DFT results

At the PBEsol level, Ge2 Ru1 Zr2 (P4/mbm) shows a B$_0$ of 169 GPa.

At the r2SCAN level, the neutral N$_{i}$ defect in Ag1 Bi1 Pd6 (P4/mmm) (32-atom supercell, referenced to the pure elements) shows a formation energy of 2.3 eV.

According to HISS, Ag2 Ba1 Bi2 (P$\bar{1}$) has a DOS within ~0.4 eV of E$_F$ of 0.244 states/eV per atom.

At the r2SCAN level, Ge1 Sc7 Sn1 Te2 (Cm) shows a theoretical density of 4.921 g/cc, a nearest-neighbor distance averaged over all atoms of 2.854 angstrom, a cell parameter a of 16.60 angstrom, a b of 4.095 angstrom, a unit cell dimension c of 8.973 angstrom and a conventional-cell β of 122.6 °.

At the mTASK level, the (110) surface of Mg3BN3 (P4/mmm) (4.4 Å film) shows an IP of 3.7 eV.

In experiments on VPt3 (I4/mmm), the saturation moment per atom is 0.025 μB (4.2 K, high-field magnetization to 150 kOe). At the r2SCAN level, D022 VPt$_3$ shows a net magnetic moment μ of 0.3 μB per atom.

According to HSE06, Pd substituting for Rh (next to 6 Rh and 6 Ru) in Ru3RhPt (P3m1) (25% Pd) has a DOS within ~0.4 eV of E$_F$ of 0.775 states/eV per atom.

At the LDA level, a (110)-oriented surface of Au1 Ca1 N1 Sr1 (Cmcm) (film thickness 10.8 Å) shows an IP of 2.8 eV.

As measured, bulk In3 Sn1 (I4/mmm) has a band gap of 0 eV (a metal, no gap). At the HSE06 level, a (111)-oriented surface of In3 Sn1 (Pm$\bar{3}$m) (film thickness 8.1 Å) shows a theoretical band-gap energy of 0.0 eV.

According to PET-OMat-S (machine-learned potential), Al4 Co1 Cu5 (C2/m) has a lowest q = 0 optical phonon frequency ν$_{opt}$ (minus sign if imaginary) of 82.96 cm^-1.

At the HSE06 level, the Cl$_{F}$ defect in F4 K2 Pd1 (P4/mmm) (1 in every 16 substituted) shows a cell parameter a of 6.235 angstrom, a unit cell dimension c of 3.563 angstrom, an average distance from the impurity site to its closest neighbour of 2.269 angstrom and a volumetric strain based on volume per atom of 3.447 %.

At the DSH level, the Sb$_{Sn}$ defect in F6 Mg1 Sn1 (R$\bar{3}$) (1 in every 4 substituted) shows a theoretical widest gap in the density of states around E$_F$ of 5.764 eV, a theoretical energy gap between occupied and unoccupied states of 4.817 eV and a total spin magnetic moment of the cell of 1 μ_B.

At the AM05 level, Zr3Ti3GaBi2 (P-62m) (remark: doubtful: it includes the strain energy of another functional's geometry) shows a formation energy per atom of -0.5 eV per atom.

According to HSE06, a (001) film of Ca1 In2 Pd1 (thickness of about 8 Å, with substitution of the outermost In by Al) (remark: doubtful) has a DOS within ~0.2 eV of E$_F$ of 0.393 states/eV per atom.

At the r2SCAN level, a (010)-oriented surface of Be1 Se2 Zn1 (Pmn2$_1$) (film thickness 7.6 Å) shows a surface formation energy of 0.5 J/m².

At the BEEF-vdW level, a neutral Pd vacancy in RhPd3 (Pm-3m) (32-atom cell) shows a DOS within ~0.4 eV of E$_F$ of 1.795 states/eV per atom.

Experiment gives B1 Cr2 (phase not stated) a work function of 2.46 eV (thermionic emission). At the HSE06 level, a (101)-oriented surface of B1 Cr2 (I4/mcm) (film thickness 8.1 Å) shows an E$_{vac}$ − E$_F$ of 4.2 eV.

According to mBEEF, Sn substituting for In (site 6 of 6) in IrIn6Se2S (P1) (16.7% Sn) has a DOS within ~0.4 eV of E$_F$ of 0.149 states/eV per atom.

At the r²SCAN+SOC level, the Nb$_{V}$ defect (site 1 of 2) in Ca1 Sb4 V3 (Fmmm) (1 in every 12 substituted) shows a DOS within ~0.4 eV of E$_F$ of 0.746 states/eV per atom.

At the PET-OMat-S (machine-learned potential) level, LaOsGe3 (I4mm) shows an atomic volume of 21 Å³/atom.

According to r2SCAN, Co2VGe2 (I4/mmm) has a cell parameter a of 3.711 angstrom, a unit cell dimension c of 10.05 angstrom, a theoretical density of 7.538 g/cc, a nearest-neighbor distance averaged over all atoms of 2.390 angstrom and a Ge–neighbour distance averaged over the 5 closest atoms of 2.297 angstrom.

According to HSE06, the (100) surface of Hf8Sn (I4/mmm) (4.7 Å film) (remark: doubtful) has a DOS within ~0.2 eV of E$_F$ of 0.710 states/eV per atom.

At the HSE06 level, the Ag$_{Cr}$ defect in C11b Cr$_2$Al (I4/mmm) (1 in every 18 substituted) shows a ΔE$_{sub}$ of 0.7 eV.

At the r²SCAN+D3(BJ)+SOC level, As1 Cu2 Ga1 Se4 (I$\bar{4}$2m) (remark: doubtful: the gap is so narrow that the bands may be crossed or inverted) shows a theoretical min. direct gap of 0.513 eV.

At the PBEsol+D4 level, Ba3 O5 Si1 (P$\bar{4}$3m) shows a static dielectric constant of 15.

According to LDA, the Fe$_{In}$ defect in In1 Si1 Te3 (P$\bar{3}$1m) (1 in every 6 substituted) (remark: doubtful: the moment doesn't fit the electron count, so bands are partly filled on this k-mesh) has a total spin magnetic moment of the cell of 3.642 μ_B and a maximum local spin moment of 2.964 μ_B.

At the r2SCAN level, a neutral Te vacancy (site 1 of 3) in Pb4SeTe3 (C2/m) (48-atom cell) shows a theoretical widest gap in the density of states around E$_F$ of 0.319 eV and a theoretical energy gap between occupied and unoccupied states of 0.257 eV.

At the vdW-DF-cx level, the Hg$_{Ag}$ defect in Ag1 Ca2 In1 (Fm$\bar{3}$m) (1 in every 8 substituted) shows a DOS within ~0.4 eV of E$_F$ of 0.616 states/eV per atom.

At the PBEsol level, Ba2UCoO6 (Fm-3m) shows an atomic volume of 14 Å³/atom.

According to r2SCAN, Ba3 Ca1 Te4 (Cmmm) (remark: doubtful) has an effective mass of electrons of 0.39 m_e.

At the LDA level, a (110)-oriented surface of Co1 Ga2 Ru1 (Fm$\bar{3}$m) (film thickness 10.3 Å) shows a DOS within ~0.2 eV of E$_F$ of 0.923 states/eV per atom.

At the HSE06 level, the neutral V$_{Ca}$ defect in Ca1 N4 Sc2 Si1 (Cmcm) (supercell of 48 atoms) shows a theoretical widest gap in the density of states around E$_F$ of 2.222 eV and a theoretical energy gap between occupied and unoccupied states of 0.000 eV.